Calculated properties

crystal	symmetry	case	measured	method	calculated smallest valence-to-conduction band gap at the same k-point [eV]
CClN	Pmmn, #59	at 6 GPa	-	GW (G₀W₀@PBE)	8.478
Na7TaO6	R3, #146	-	-	GW (G₀W₀@r2SCAN)	4.948
Ca2ZrSnN4	P2/m	at 4 GPa	-	HISS	2.877
LuScB2O6	R-3, #148	under uniaxial strain of +1% in the [0001] direction, other dimensions fixed	-	r²SCAN	4.991
TlTeS	P1	+1.5% biaxial strain in the (001) plane	-	r2SCAN+SOC	1.050
Cu2SiS3	Cmc21	-	Cu2SiS3 (Cc): band gap = 2.56 eV (powder)	HISS	3.141
Zn6S5O	Pm, #6	-	-	r2SCAN50+SOC	4.836
CuAl3N2S2	P-4m2, #115	-	-	HSE06	2.081
rutile SnO2	-	-	band gap = 3.5 eV (rutile)	TM	1.107
SiP	R-3m	-	SiP (Cmc21): band gap = 1.71 eV	revPBE0	3.500
Fr2NaScBr2Cl4	I4/mmm, #139	cell parameters taken from Fr2AgScBr2Cl4	-	HSE06	5.037
scheelite SrWO4	I41/a	+1.6% uniaxial strain along [110]	-	SCAN0	7.070
InGaSSe	C2/m, #12	-	-	DD-r2SCANH	2.479
RbK4AuAs2	R-3m	-	-	r2SCAN+D3(BJ)	1.509
CsLi2VO4	I-42m	-	-	HSE12+SOC	5.733
CuPbAsO4	P-1	-	-	AM05	2.095
CaCN2	P63/mmc, #194	-	-	r2SCAN50	7.456
33R-SiC	R3m	-	SiC (cubic, F-43m): smallest direct gap = 6.0 eV (300 K)	DD-r2SCANH	4.418
CsSnH	Ama2, #40	+1.5% shear, axes [010] and [100]	-	r²SCAN	0.929
FrKF2	R-3m, #166	biaxial ε_∥ = -3.6%, (0001) plane	-	HSE06	7.173
CdMg3TeSSe2	Amm2, #38	-	-	HISS+SOC	2.275
Mg2SnSiAs4	I-4	-	-	r2SCAN+D3(BJ)-ATM	1.634
Na2CdSTe	P3m1, #156	+2.25% shear, axes [1-100] and [0001]	-	DD-r2SCANH	2.811
ScYAl2N4	P2/m	-	-	HSE06	1.785